{"compound": "SnSi4C5", "space_group": "P3m1", "system": "+1.5% uniaxial strain along [11-20]", "method": "PBEsol", "average electron effective mass [m0]": 0.42}
{"compound": "Ba3ZrSn2O9", "space_group": "P4/mmm", "method": "MACE-MPA-0 (machine-learned potential)", "elastic stiffness constant C44 [GPa]": 78.68, "Hill-averaged Poisson ratio": 0.250, "polycrystalline longitudinal elastic wave velocity vl [km s⁻¹]": 6.136, "vt (polycrystal) [km s⁻¹]": 3.543, "Debye temperature ΘD from the average sound velocity [K]": 475.6}
{"compound": "CoIn3Cu2", "space_group": "P4mm", "system": "at 1.5 GPa", "method": "PBE", "DOS within ~0.2 eV of EF [states/eV per atom]": 0.737, "spin polarisation near the Fermi level [%]": -32.42, "largest atomic spin magnetic moment [μB]": 0.880}
{"compound": "NbW", "space_group": "Cmm2", "method": "PBE", "DOS within ~0.2 eV of EF [states/eV per atom]": 0.653}
{"compound": "beta-quartz silicon dioxide", "system": "+1.5% biaxial strain in the (10-10) plane", "lab value": "unstrained SiO2 (P6222): volume 13.23 Å³/atom (diffraction)", "method": "PBE", "volume [Å3/atom]": 14.2}
{"compound": "MnCu2O3", "space_group": "Pmmn", "method": "PBE+U", "volume [Å3/atom]": 11.2}
{"compound": "CdHgIn2Al2O8", "space_group": "Pm", "system": "-2.4% biaxial strain in the (001) plane, other dimensions held", "method": "PET-OMAD-S (machine-learned potential)", "E_strain [meV/atom]": 15.37, "mean in-plane normal stress in the tension-positive convention [GPa]": -8.779}
{"compound": "SnSSe", "system": "sheet", "method": "HSEsol", "calculated band gap [eV]": 1.60}